crystal, space group, case, theory, remark, result, experimental value
GeC2N4, Pn-3m, -, DFT-PBEsol, doubtful: two programs disagree under PBEsol, formation energy per atom 0.3 eV per atom, -
BaAl2Hf2O8, No. 147, -, DFT-HSE06, -, average electron effective mass 0.50 m_0, -
TiW2Ge2, No. 127, -, PET-MAD-S 1.6 (machine-learned potential), -, stiffness matrix element C11 107.9 GPa; stiffness matrix element C12 253.4 GPa; stiffness matrix element C13 150.4 GPa; stiffness matrix element C33 292.5 GPa; stiffness matrix element C44 119.0 GPa, -
CoAgAu5, No. 160, -, DFT-PBEsol, -, formation energy per atom 0.1 eV per atom, -
Mg3HfIr8, P3m1, -, DFT-r2SCAN, doubtful: it includes the strain energy of another functional's geometry, formation energy per atom -0.5 eV per atom, -
Ti4CuAl5, P4/mmm, -, MACE-MPA-0 (machine-learned potential), -, stiffness matrix element C44 106.0 GPa; polycrystalline Poisson's ratio ν (Hill average) 0.277; longitudinal wave speed c_L in a polycrystal 7.202 km s⁻¹; S-wave velocity of the polycrystalline material 4.000 km s⁻¹; Θ_D (elastic) 531.8 K, -
strontium iron niobate (Sr2FeNbO6), No. 225, -, DFT-r2SCAN, -, volume per atom 13 A^3/atom, -
PdAgBr6, No. 12, +0.5% biaxial strain in the (001) plane, rev-vdW-DF2, -, computed bandgap energy 0.0 eV, -
LaPdZn, No. 62, -2% uniaxial strain along [001], DFT-HSE06, -, density of states N(E) averaged over approximately E_F ± 0.4 eV 0.544 states/eV per atom; E_strain 1.261 meV atom⁻¹; uniaxial stress (tension positive) -0.567 GPa, -
ditantalum pentoxide (Ta2O5), No. 12, -1.5% biaxial strain in the (010) plane, DFT-HSE06, -, computed bandgap energy 4.7 eV, unstrained Ta2O5 (phase not stated): band gap 3.9 eV
HfZrVS6, No. 146, -, HSE12s, -, net spin moment 0.1 μB/atom, -
perovskite SrBiO3, -, -1.5% biaxial strain in the (010) plane, DFT-r2SCAN, -, a 5.868 Å; lattice constant b 6.218 Å; lattice constant c 10.22 Å; ρ_calc 7.484 g/cm³; average nearest-neighbor distance ⟨d_NN⟩ 2.212 Å; min. Bi–1NN distance 2.112 Å, "SrBiO3 (P21/c): a = 5.948 Å (diffraction refinement in P21/n, on the paper's own axes)"
AgNaZn3O4, Cm, -, DFT-HSE06, -, computed bandgap energy 1.4 eV, -
La4RhAg3, No. 25, -, DFT-HSE06, -, computed bandgap energy 0.0 eV, -
Mn5Ge, No. 189, -, DFT-PBEsol, -, bulk modulus 283 GPa, -
ordered Hf0.5Zr0.5SSe, No. 6, -, RPA@r2SCAN, -, energy relative to the ordered Cm structure 4.720 meV atom⁻¹, -